DFT results

ZrSnGe2O8 (Pmm2, #25) by LDA → calculated direct band gap 0.678 eV
CuAuRe2O8 (I-4) by HSE06 → calculated direct band gap 1.893 eV
Zn2MgTe3 (Cm, #8), +3% uniaxial strain along [100], other dimensions held by r2SCAN → calculated direct band gap 1.692 eV
ordered In0.25Al0.75As (Cm, #8), -1% uniaxial strain along [001] by HSE06 → calculated direct band gap 2.136 eV
SnGeSi2O8 (Pm), at 2.5 GPa by GW (G0W0 from PBE) → calculated direct band gap 4.208 eV
wurtzite AlSb (P63mc), -1.5% uniaxial strain along [0001] by GW (G0W0 from PBE) → calculated direct band gap 1.410 eV [experiment: unstrained AlSb (F-43m): smallest direct gap = 2.15 eV]
InYF6 (P4/mmm, #123), -1.5% biaxial strain in the (110) plane by HSE06@PBE → calculated direct band gap 7.326 eV
ordered In0.5Ga0.5P0.5As0.5 (Pmm2, #25) by r2SCAN → calculated direct band gap 0.716 eV
Sn3Sr2BaO9 (P4/mmm, #123) by PBE → calculated direct band gap 1.636 eV
PtNiO4, two-dimensional structure, +2% biaxial strain in its plane by PW91 → calculated direct band gap 0.601 eV
Zr3Si3N8 (Pm, #6), on the lattice of Ge3Si3N8 by GLLB-SC → calculated direct band gap 3.764 eV
Sn2GeSiO8 (P3) by PBE+D3 → calculated direct band gap 2.804 eV
SiC7 (P-43m, #215), +2.4% biaxial strain in the (001) plane by HSE06 → calculated direct band gap 3.420 eV
cubic SrZrO3 (Pm-3m), at 4.5 GPa by rVV10 → calculated direct band gap 3.681 eV
NaLiAl2O4 (C2/m), +3.6% shear strain between [001] and [010] by HSE06@PBE → calculated direct band gap 7.374 eV
InP (P63mc, #186), on the lattice of InAs by PBE0 → calculated direct band gap 1.477 eV [experiment: InP (P63mc): band gap = 1.42 eV (nanostructure, 300 K, photoluminescence)]
InCaRbP2 (P-4m2, #115), -2.4% biaxial strain in the (001) plane by HSE06@PBE → calculated direct band gap 1.817 eV
PtSnSe4, two-dimensional structure, +2% biaxial strain in its plane by PBE → calculated direct band gap 1.316 eV
β-AgI by r2SCAN → calculated direct band gap 1.862 eV [experiment: band gap = 2.8 eV]
K3Sb2Cl9 (P321, #150), -1.5% biaxial strain in the (0001) plane by HSE06@PBE → calculated direct band gap 3.347 eV
LiH4BiO4 (P2/m, #10) by PBE+D3(BJ) → calculated direct band gap 2.661 eV
Th2N2S (I4/mmm, #139) by HSE03 → calculated direct band gap 2.619 eV
Ti2ZrBa3O9 (P4/mmm, #123), -1.2% biaxial strain in the (001) plane by PBEsol → calculated direct band gap 1.941 eV
InGa2As3 (Cmc21) by HSE06@PBE → calculated direct band gap 0.880 eV
InCu2ScO4 (C2/m, #12) by LDA → calculated direct band gap 1.269 eV
AlIn2GaAs4 (P-42m), +1.6% uniaxial strain along [001], other dimensions held by HSE06@PBE → calculated direct band gap 0.835 eV
Hf2LaKO6 (Amm2, #38), at 2 GPa by PBE0@PBE → calculated direct band gap 6.370 eV
GaTe, two-dimensional structure, on the lattice of GaSe by PBE0@PBE → calculated direct band gap 3.763 eV
ordered Hg0.5Zn0.5S0.5Se0.5 (P3m1, #156) by AM05 (remark: doubtful: the gap is so narrow that the bands may be crossed or inverted) → calculated direct band gap 0.140 eV
CdI2, two-dimensional structure by PBE → calculated direct band gap 2.648 eV
YBiO2Te (I4mm, #107), +1.6% uniaxial strain along [100] by HSE06@PBE → calculated direct band gap 2.047 eV
kyawthuite (BiSbO4) (C2/c, #15), +3.6% shear strain between [010] and [001] by PBE+D3(BJ) → calculated direct band gap 2.845 eV